DFT results

## ordered Ga₀.₅Al₀.₅N in No. 8
HSE06@PBE results
calculated band gap Eg: 4.27 eV

## (112̄0)-oriented ordered ZnS₀.₅Te₀.₅ surface in No. 160, film 6.2 angstroms in thickness
GGA-PBE results
surface energy: 0.24 J/m²

## ordered Hf₀.₅Ti₀.₅SeTe in No. 6, 2D form, 2 layers thick
LDA results
density of states within about 0.2 eV of the Fermi energy: 0.305 states/eV per atom

## ordered W₀.₇₅Mo₀.₂₅S₀.₂₅Se₁.₇₅ in No. 156, neutral vacant selenium site (Va_Se) (site 5 of 7), 36-atom simulation cell, with respect to the elemental phases
PBE+D3(BJ) results
ΔEf: 3.03 eV

## CuAl₂ in No. 71
GGA-PBEsol results
volume per atom: 14.3 Å3/atom
measured: CuAl2 (I4/mcm): volume 14.96 Å³/atom (diffraction)

## PtSrSb in No. 187, neutral vacant antimony site (Va_Sb), (0001) biaxial strain ε = +0.75% (indexed on the ordered crystal's axes), 24 atoms per cell
GGA-PBEsol results
mean outward NN displacement Δr around the defect: 0.189 Å
max. displacement of host atoms: 0.189 Å

## ZnGePAs in R3m, Ga substituting for Zn, 1 in 7
GGA-PBE results
density of states within about 0.4 eV of the Fermi energy: 0.237 states/eV per atom

## ZnCd₂O₃ in No. 12
GGA-PBEsol results
density: 7.826 g/cm^3
average nearest-neighbor distance: 2.169 Å
unit-cell edge length a: 10.09 Å
cell parameter along the b axis: 4.619 Å
c: 6.478 Å
β angle of the conventional unit cell: 108.1 °